Computed values

C3H6S (P2_1/c), at 1.5 GPa / rVV10 (remark: doubtful) / mean electron effective mass 2.66 m_e
CoNi5Al (I4mm) / DFT-LDA (remark: doubtful: it includes the strain energy of another functional's geometry) / formation energy -0.13 eV/atom
MgHgO2 (Pmmn) / SevenNet-l3i5 (machine-learned potential) / volume 12.8 Å³/atom
Fr2KGaCl6 (Fm-3m) / PET-MAD-S 1.6 (machine-learned potential) / volume 30.8 Å³/atom
Co3Ga (Pm-3m), under biaxial strain of -1% in the (001) plane / SevenNet-l3i5 (machine-learned potential) / volume 11.5 Å³/atom
MgY2SiN4 (I-42m) / DFT (PBEsol) (remark: without LO-TO splitting) / highest zone-center phonon frequency 734 cm-1
ScZr5Co6 (Immm), non-spin-polarized / DFT (r2SCAN) (remark: doubtful: it includes the strain energy of another functional's geometry) / energy relative to the ferromagnetic start 333.5 meV per Co atom
Ge3As2Sb (C2/m), under biaxial strain of +1.5% in the (001) plane / PBEsol+D3 (remark: doubtful: it relaxed to a cell whose proportions differ from the given one's by over 8%) / volume 24.6 Å³/atom
Pb2Y2ZnW2O12 (R-3), under biaxial strain of +1% in the (0001) plane / hybrid DFT (HSE06) / theoretical band gap 3.72 eV
MnCo2In (Fm-3m) / DFT (r2SCAN) / density 8.825 g/cm³ / mean distance to the nearest neighbour 2.600 Å / lattice constant a 6.004 Å / mean distance from the In site to its 8 nearest neighbours 2.600 Å
Ca2PdCuP2 (P-6m2), under biaxial strain of +2% in the (0001) plane / DFT (PBEsol) / density of states within about 0.2 eV of the Fermi level 0.322 states/eV per atom / energy relative to the unstrained cell 11.02 meV/atom / mean in-plane stress, positive in tension 4.576 GPa
SnHg3Se4 (I-42m) / PBEsol+D3(BJ) (remark: doubtful: it includes the strain energy of another functional's geometry) / formation energy -0.10 eV/atom
Au5Sn (R32) / LDA (VWN) / density of states within about 0.2 eV of the Fermi level 0.287 states/eV per atom
K2ZrCl4Br2 (I4/m) / DFT (PBEsol) / elastic constant C33 21.80 GPa / elastic constant C44 6.28 GPa / Poisson's ratio (Hill average) 0.282 / longitudinal speed of sound in a polycrystal 2.504 km/s / transverse speed of sound in a polycrystal 1.378 km/s / elastic Debye temperature 148.3 K
Ba3NiRu2Ir3As6 (F222), -1.2% biaxial strain in the (100) plane / DFT (r2SCAN) / longest distance from Ir to its first shell of neighbours 2.443 Å / strain normal to the (100) plane 0.892 %
Mg2Pt4B (Cmmm) / SCAN / density of states within about 0.2 eV of the Fermi level 0.296 states/eV per atom
Ca4SnTe5 (I4/mmm) / DFT (r2SCAN) / hole mass (harmonic mean over directions) 0.106 m_e
Ru9Al (P-6m2) / rSCAN / density of states within about 0.2 eV of the Fermi level 0.777 states/eV per atom
Ag2Co5Cu (Cmmm) / hybrid DFT (HSE06) / net magnetic moment 1.22 μB/atom
Ba2CuAg3O4 (C2/m), under biaxial strain of -1.2% in the (001) plane / DFT (r2SCAN) / energy relative to the unstrained cell 1.804 meV/atom / mean in-plane stress, positive in tension -1.174 GPa
Li2CdSnS4 (I-42m) / DFT (r2SCAN) / formation energy -1.03 eV/atom
In6AlP3As4 (R3m), at 3 GPa / DFT (r2SCAN) / change in volume -3.509 %
C10H4F2O2S (Pnma) / vdW-DF3-opt2 / theoretical smallest direct gap 3.481 eV
Hf2V3Rh (R-3m), +0.5% biaxial strain in the (0001) plane / r²SCAN+SOC / density of states within about 0.2 eV of the Fermi level 0.560 states/eV per atom / energy relative to the unstrained cell 0.546 meV/atom / mean in-plane stress, positive in tension 1.182 GPa
SrVO3 (P21/m) / BEEF-vdW / largest spin moment on one atom 0.978 μB
Mn4NiGa5 (P4/mmm) / PET-OMat-S (machine-learned potential) (remark: without LO-TO splitting) / highest zone-center phonon frequency 252 cm-1
SrRuO3 (I4/mcm), at 1.5 GPa / DFT-LDA / net magnetic moment 0.25 μB/atom; vs measured: SrRuO3 (orthorhombic perovskite, Pnma) at ambient pressure: saturation moment per atom 0.32 μB (single crystal, magnetization)
CoCuAl4 (C2/m) / MACE-MPA-0 (machine-learned potential) / shear modulus (Hill average) 39.95 GPa / Young's modulus (Hill average) 108.3 GPa / Poisson's ratio (Hill average) 0.355 / longitudinal speed of sound in a polycrystal 6.143 km/s / transverse speed of sound in a polycrystal 2.910 km/s / elastic Debye temperature 409.2 K
LaAs2 (Cmmm) / DFT (r2SCAN) (remark: doubtful: it includes the strain energy of another functional's geometry) / formation energy -1.16 eV/atom
ScPS4 (P-1), under biaxial strain of -0.75% in the (001) plane / r²SCAN+D3(BJ) / theoretical band gap 2.04 eV
HfTaSe4 (P-3m1) / v2-sregTM / density of states within about 0.2 eV of the Fermi level 0.407 states/eV per atom
Ba2RuZnO6 (Fm-3m) / SevenNet-0 (machine-learned potential) (remark: not the ground state) / formation energy -1.84 eV/atom